PBEsol gives CuNi3Zn4 (space group I4/mmm, no. 139) a cell volume per atom of 12 Å3/atom.

PBEsol+D3(BJ) gives Cd3HgTe4 (space group P-43m, no. 215) a cell volume per atom of 33 Å3/atom.

PBEsol predicts that rutile germanium(IV) oxide (space group P4_2/mnm, no. 136) has a cell volume per atom of 9 Å3/atom. As measured, it has a volume of 9.22 Å³/atom (diffraction).

PET-OMat-S (machine-learned potential) gives PtPdSi2 (space group Pm) a cell volume per atom of 15 Å3/atom.

PET-OMAD-S (machine-learned potential) predicts that Mg4Sn3SiN8 (space group R3m, no. 160) has a cell volume per atom of 13 Å3/atom.

PBEsol predicts that HfGeZrTiO8 (space group Pm) has a cell volume per atom of 11 Å3/atom.

PBE predicts that K2ReI4Cl2 (space group I4/mmm, no. 139) has a cell volume per atom of 38 Å3/atom.

PET-MAD-S 1.6 (machine-learned potential) predicts that A15 Nb3Pb has a cell volume per atom of 19 Å3/atom. Experimentally, it has a volume of 18.30 Å³/atom (diffraction).

PET-OMat-S (machine-learned potential) gives SnSi2 (space group Fddd, no. 70) a cell volume per atom of 25 Å3/atom.

r2SCAN predicts that V3MoO6 (space group R3, no. 146) (remark: doubtful) has a cell volume per atom of 10 Å3/atom.

PET-OMat-S (machine-learned potential) predicts that YCuAs2 (space group P4/nmm) has a cell volume per atom of 19 Å3/atom. In the lab, YCuAs2 (P4/nmm) shows a volume of 18.67 Å³/atom (293 K, diffraction).

SevenNet-0 (machine-learned potential) predicts that paraelectric lithium metaniobate has a cell volume per atom of 11 Å3/atom. Experimentally, it has a volume of 10.29 Å³/atom (diffraction).

PBEsol gives ZrTi3Si4 (space group Pmmm) a cell volume per atom of 15 Å3/atom.

revPBE gives PtCoCu2Al4 (space group Pmm2, no. 25) a cell volume per atom of 13 Å3/atom.

MACE-MPA-0 (machine-learned potential) gives CoNiSi4 (space group C2/m) a cell volume per atom of 13 Å3/atom.

PET-MAD-S 1.6 (machine-learned potential) gives Hf2Zr6C3N5 (space group C2) a cell volume per atom of 12 Å3/atom.